Computed values

r2SCAN gives intermetallic Fe3Ni(113) surface (Cmmm) a work function of 4.61 eV.

r²SCAN+rVV10 gives the (100) surface of CaHf3N4 (I4/mmm) a work function of 1.80 eV.

r2SCAN gives rock-salt vanadium monohydride(100) surface a work function of 3.99 eV.

r2SCAN gives the (31-2) facet of Tb2Pd5Ge2 (terbium palladium germanide) (C2/m) a work function of 4.23 eV.

r2SCAN gives the (100) facet of Ba3Ge5 (barium germanide) (Cmcm) a work function of 2.18 eV.

r2SCAN predicts that the (0001) surface of hcp Zn (P63/mmc) has a work function of 4.10 eV. Measurements on it find a work function of 4.4 eV (single crystal, (0001) face, photoemission).

r2SCAN gives the (221) surface of L12 CoNi3 (Pm-3m) a work function of 4.61 eV.

r2SCAN gives intermetallic CeIn2Bi(212) surface (P4/mmm) a work function of 3.49 eV.

r2SCAN predicts that intermetallic Co3Ru4(01-12) surface (R-3m) has a work function of 4.68 eV.

r2SCAN gives intermetallic CuAl(210) surface (Pm-3m) a work function of 4.53 eV.

r2SCAN predicts that the (21-32) surface of Tb5NiPb3 (P63/mcm) (no spin) has a work function of 3.42 eV.

r2SCAN gives the (110) facet of dicobalt nitride (Co2N) (P4/mmm) a work function of 4.97 eV.

r2SCAN predicts that the (111) surface of Ti2WB2 (P4/mbm) has a work function of 4.43 eV.

r2SCAN predicts that the (101) facet of La2WN3 (lanthanum tungsten nitride) (Immm) has a work function of 2.21 eV.

r2SCAN gives γ-Cu5Zn8(110) surface a work function of 4.71 eV.

LDA predicts that the (0001) surface of C40 NbSi2 (P6222) has a work function of 4.25 eV. In experiments on NbSi2 (P6222), the work function is 4.19 eV (298 K).

r2SCAN predicts that the (10-1) facet of Zr2NiAs (zirconium nickel arsenide) (P21/m) (non-spin-polarized) has a work function of 3.06 eV.

r²SCAN+rVV10 gives the (210) facet of HfTiN2 (hafnium titanium nitride) (P4/mmm) a work function of 2.76 eV.

r2SCAN gives intermetallic Hf2Ni2Pd(110) surface (I4/mmm) (non-spin-polarized) a work function of 4.06 eV.

r2SCAN gives the (100) facet of SmNb2N4 (samarium niobium nitride) (Pnma) a work function of 2.50 eV.

r2SCAN gives the (101) facet of YZr4N4 (yttrium zirconium nitride) (C2/m) a work function of 2.76 eV.

r2SCAN predicts that intermetallic HfZr2(10-12) surface (P6/mmm) has a work function of 3.59 eV.

r2SCAN predicts that intermetallic HfTiCu(103) surface (P4/nmm) has a work function of 4.14 eV.

r2SCAN gives pseudobrookite-type trititanium pentaoxide(110) surface a work function of 3.43 eV.